Simulation summary

Task: estimate the RPBE result for the ErFe2Si2(001) surface (space group I4/mmm) (remark: relaxed again to a c axis 8% shorter than its try's).
Answer: DFT-RPBE adsorption energy E_ads of H -0.19 eV, DFT-RPBE adsorption energy E_ads of N 0.15 eV and RPBE adsorption energy of H relative to that of N -0.34 eV

Q: What does our DFT code (PBEsol) give for Si: the Si(001) surface with 1 Cl, 1 F and 2 H added, structure e4e2f5?
A: The E_rel (start = 0) is 0.01 eV.

Q: What does rev-vdW-DF2 give for ordered BSe0.5S0.5 (space group P3m1)?
A: The formation enthalpy is -0.28 eV/atom.

Q: What does r2SCAN give for dilithium tetrachlorozincate (Li2ZnCl4) (space group I4/mmm)?
A: The volume is 18.8 Å³/atom.
Experiment gives Li2ZnCl4 (Fd-3m) a volume of 19.77 Å³/atom (diffraction).

Task: estimate the r2SCAN result for ordered In0.5Al1.5O3 (space group Pna21).
Answer: donor level depth EC − ED (hydrogenic model) 45.17 meV, effective Bohr radius of a hydrogenic donor 12.8 Å and static relative permittivity εr screening a point charge 12.4

Task: estimate the HSE06 result for Y3BiO4I4 (space group Pmm2).
Answer: bandgap calculated with the HSE06 hybrid functional 3.87 eV

Task: estimate the VASP (PBEsol) result for a crystal of MoTe2 with niobium doping of 10^20.7 per cm³, thermally annealed at 425 °C following 425 °C growth at anion share 0.3 under hydrogen at 10^0 bar (remark: a lower limit).
Answer: log10 of the solubility limit in cm⁻³ 21.50

Q: What does r2SCAN give for Sr3Ti2Nb2O12 (space group R3)?
A: The volume is 12.9 Å³/atom.

Task: estimate the r2SCAN result for InAsO4·H2O (space group P-1).
Answer: ρ 4.56 g/cc, E_hull (compound itself excluded from the hull) -13 meV per atom and cohesive energy 4.11 eV/atom
Experiment gives InAsO4(H2O) (triclinic) a density of 4.598 g/cm³ (calculated from X-ray cell).

Q: What does PBE give for the (001) surface of KCu4Se3 (space group P4/mmm)?
A: The surface energy γ is 0.25 J m-2.

Q: What does PBE give for PtRe (space group Pmma)?
A: The volume is 15.1 Å³/atom.

Q: What does r2SCAN give for Au6In3Pb (space group P-3m1)?
A: The formation enthalpy is -0.17 eV/atom.

Q: What does r²SCAN+rVV10 give for Ra2Pt (space group Fm-3m)?
A: The volume is 40.1 Å³/atom.

Q: What does r2SCAN give for the (103) surface of BaNiSi (space group Pnma) (no spin)?
A: The E_vac − EF is 3.07 eV.

Q: What does r2SCAN give for Cs5GdO4 (space group Pbca)?
A: The ρ is 5.10 g/cc, the E_hull (compound itself excluded from the hull) is 42 meV per atom and the cohesive energy is 3.63 eV/atom.

Q: What does r2SCAN give for CoGa5Ti (space group P4/mmm)?
A: The total magnetic moment per atom is 0.00 μB per atom.

Q: What does r2SCAN give for B5BeTa3 (space group P-62m)?
A: The calculated band gap is 0.00 eV.

Q: What does r2SCAN give for Al4BaIr2 (space group I4/mcm) (no spin)?
A: The formation enthalpy is -0.72 eV/atom.

Task: estimate the r²SCAN+rVV10 result for Cl7Cs3I2Sc2 (space group C2/c).
Answer: total magnetic moment per atom 0.00 μB per atom

Q: What does r2SCAN give for Al2NaRbSi2 (space group P4/nmm)?
A: The calculated band gap is 0.00 eV.

Q: What does PBE give for the antiperovskite InNSc3(110) surface?
A: The surface energy γ is 1.74 J m-2.

Q: What does PBEsol give for Ba2F6Mg (space group I4/mmm)?
A: The ρ is 5.21 g/cc.

Q: What does PBEsol give for lithium metasilicate (Li2SiO3) (space group Cmc21)?
A: The total magnetic moment per atom is 0.00 μB per atom.

Task: estimate the PBE result for the HHf2OSc2(001) surface (space group P-4m2).
Answer: surface energy γ 1.29 J m-2